First-principles data

Calculations on cubic Bi1 Cs2 Tl1 [#225] with r2SCAN+rVV10 yield a density of 6.27 g/cm³, an energy above competing phases of 227 meV/atom and a cohesive energy of 1.84 eV/atom.
With DFT-r2SCAN, we obtain for tetragonal iron disilicide [#123] a volume of 12.2 Å³ per atom. Measurements on it find a volume of 12.47 Å³/atom (diffraction).
Calculations on tetragonal magnesium metaborate [#82] with DFT-HSE06 yield a calculated band gap of 8.59 eV.
With DFT-r2SCAN, we obtain for cubic Be1 Cd3 Te4 [#215] a volume of 31.7 Å³ per atom.
With DFT-HSE06, we obtain for LuOCl [R-3m] a calculated band gap of 6.06 eV.
With DFT-r2SCAN, we obtain for ScVB4 [Cmmm] a density of 4.20 g/cm³, an energy above competing phases of 82 meV/atom, a cohesive energy of 6.38 eV/atom and a states at Fermi level of 0.13 per eV per atom.
Calculations on orthorhombic In4 Na1 Pd1 [#51] with PBEsol, Reuss's bound at 300 K yield a Reuss bulk modulus at 300 K by PBEsol of 44.1 GPa.
With DFT-PBE, we obtain for KZrS2 [P63/mmc] a spin polarisation of the current, negative for the minority spin of 18 %.
Calculations on Cs2PbCl2F2 [I4/mmm] with r2SCAN+rVV10 yield a volume of 28.9 Å³ per atom.
With a calculation of effective masses (r2SCAN on HSE06's structure, without spin-orbit coupling), we obtain for cubic Cl6 Cs2 Sb1 Tl1 [#225] a hole mass in the lightest direction of 0.22 mₑ, a hole mass in the heaviest direction of 0.22 mₑ, a holes' distance to the next band at their edge of 2.56 eV and a mean mass of the heavier carrier of 0.38 mₑ.
With Boltzmann equation in r2SCAN+rVV10, we obtain for rhombohedral Br1 O1 Tb1 [#166] (temperature: 300) a mean lattice thermal conductivity at 300 K by the Boltzmann equation in r2SCAN of 12.26 W/(m K), a lattice thermal conductivity in its worst direction at 300 K by the Boltzmann equation in r2SCAN of 1.82 W/(m K), a ratio of the lattice thermal conductivity in r2SCAN with dispersion forces at 300 K in the best direction to that in the worst of 9.6, a mean width of the phonons, as a share of their frequency, in r2SCAN with dispersion forces at 300 K of 0.9 % and a share of the lattice thermal conductivity that is tunnelling between modes at 300 K by the Boltzmann equation in r2SCAN of 1 %.
Calculations on rhombohedral K1 Pt2 S3 [#166] with DFT-r2SCAN yield an electronic permittivity of 7.54, a lowest optical vibration at Γ of 50 cm⁻¹ and a highest vibration at Γ, with the longitudinal shift of 353 cm⁻¹.
With DFT-HSE06, we obtain for tetragonal yttrium oxyfluoride a calculated least direct gap of 6.88 eV. Experiment gives YOF (R-3m) a band gap of 7.2 eV (powder).
Calculations on trigonal B2 Hf1 K2 O6 [#164] with DFT-r2SCAN yield a density of 4.07 g/cm³, an energy above competing phases of 42 meV/atom and a cohesive energy of 6.24 eV/atom.
Calculations on trigonal B2 F8 Na1 Rb1 [#147] with DFT-r2SCAN yield a density of 2.62 g/cm³, an energy above competing phases of 9 meV/atom and a cohesive energy of 4.98 eV/atom.
With DFT-PBEsol, we obtain for tetragonal Ge3 Pt2 Zn1 [#115] a logarithmic mean energy of the phonons that couple of 10.1 meV, a London penetration depth without defects of 45 nm, a coherence length without defects of 1674 nm and a product of λ and the phonons' mean square energy of 97 meV².